formula  space group  functional  mean atomic volume [Å³/atom]  experimental value
Si7GeC3Sn3  Cm  GGA-PBE  18  -
chromium silicon telluride (CrSiTe3)  R-3  PET-OMat-S+D3(BJ) (machine-learned potential)  26  -
neodymium nitride (NdN)  Fm-3m  GGA-PBE  17  volume 16.90 Å³/atom (diffraction)
HfPdSi  Pnma  PET-MAD-S 1.6 (machine-learned potential)  16  volume 16.05 Å³/atom (diffraction)
ordered Sn0.125Si0.375Ge0.5  I-42m  PET-OMAD-S (machine-learned potential)  23  -
rock-salt yttrium nitride  Fm-3m  GGA-PBEsol  14  volume 14.50 Å³/atom (diffraction)
Rh3Te4  C2/m  GGA-PBE  23  -
CSi2N4  P21/m  GGA-PBEsol  9  -
Cd3Zn3TeS2Se3  P31m  PET-OMAD-S (machine-learned potential)  25  -
Ti4TaSiGe6  P2  BLYP  17  -
BNbO4  I41/amd  r²SCAN  9  volume 8.81 Å³/atom (diffraction)
Hg3ZnS3Se  Pm  GGA-PBEsol  25  -
cubic diamond (carbon)  -  GGA-PBE  6  volume 5.67 Å³/atom (283 K, diffraction)
Na3Ba3Bi2P  P-6  SevenNet-l3i5 (machine-learned potential)  35  -
In2Al3GaSb2As4  C2  r²SCAN  27  -
aluminum niobate (AlNbO4)  Pbcn  r2SCAN+D3(BJ)  10  -
LaLu5Al2O12  Cm  MACE-MPA-0+D3(BJ) (machine-learned potential)  13  -
MgAlSi4  P2/m  WC  18  -
NiRuSi4  P4/mmm  GGA-PBE  14  -
ordered PbS0.8Se0.2  P-1  PET-OMat-S (machine-learned potential)  28  -
MnP-type nickel monosilicide  Pnma  GGA-PBEsol  12  volume 12.09 Å³/atom (diffraction)
magnesium tin nitride (MgSnN2)  R3m  LDA  14  -
Co3Au  Pm-3m  GGA-PBE  13  -
Al3GaP3As  Cm  r²SCAN  21  -
Mg3Si2GeP6  P31m  r²SCAN  22  -
Ti4Co4SbAs3  P-43m  GGA-PBE  15  -
Ru2GaP  P21  PET-MAD-S 1.6 (machine-learned potential)  14  -
PbGeO4  Pmn21  MACE-MPA-0 (machine-learned potential)  12  -
CuAgGa2Se4  I-4  CHGNet 0.3.0 (machine-learned potential)  24  -
lead titanate (PbTiO3)  I4/mcm  SevenNet-0 (machine-learned potential)  13  PbTiO3 (P4mm): volume 12.67 Å³/atom (158 K, diffraction)
InScO3  P63/mmc  MACE-MPA-0+D3(BJ) (machine-learned potential)  13  -
Fe3Ni  Cmmm  PET-OMat-S (machine-learned potential)  11  -